Task: estimate the HSE result for half-Heusler IrSnTa.
Answer: theoretical band gap 1.6 eV
Experiment gives it an optical gap of 2.4 eV (diffuse reflectance).

Q: What does GW (G₀W₀@r²SCAN) give for ScAlSe3 (#40)?
A: The theoretical band gap is 3.1 eV.

Task: estimate the HSE result for O$_{4}$TbV (No. 141) (remark: 4f levels left out).
Answer: theoretical band gap 4.5 eV

Task: estimate the HSE result for Zn4V2O9 (P-3c1).
Answer: theoretical band gap 2.8 eV

Q: What does HSE give for Cs$_{2}$PdSb$_{2}$ (No. 63)?
A: The theoretical band gap is 1.2 eV.

Task: estimate the HSE result for PtRh$_{2}$Zn (No. 119).
Answer: theoretical band gap 0.0 eV

Q: What does r²SCAN+U give for potassium manganese phosphate (P-1)?
A: The theoretical band gap is 3.7 eV.

Task: estimate the HSE result for NaO$_{3}$ (No. 44).
Answer: theoretical band gap 3.3 eV

Task: estimate the HSE result for LaPS$_{4}$ (No. 11).
Answer: theoretical band gap 3.1 eV

Q: What does r²SCAN+rVV10 give for KAc2PaSe6 (R3)?
A: The theoretical band gap is 1.9 eV.

Task: estimate the r²SCAN+U+rVV10 result for CaCl$_{9}$K$_{3}$Mn$_{2}$ (No. 164).
Answer: theoretical band gap 4.8 eV

Q: What does HSE give for Cu$_{2}$F$_{7}$RbTl$_{2}$ (No. 139)?
A: The theoretical band gap is 2.7 eV.

Task: estimate the HSE result for O$_{4}$SeSiSm$_{2}$ (No. 57) (remark: 4f levels left out).
Answer: theoretical band gap 3.7 eV

Task: estimate the r²SCAN result for Ba$_{3}$O$_{9}$Sc$_{2}$Zr (No. 164).
Answer: theoretical band gap 0.0 eV

Q: What does HSE give for Cd$_{3}$Cs$_{2}$F$_{8}$ (No. 12)?
A: The theoretical band gap is 5.8 eV.

Q: What does r²SCAN+rVV10 give for C$_{18}$H$_{13}$BrN$_{2}$O (No. 2)?
A: The theoretical band gap is 2.9 eV.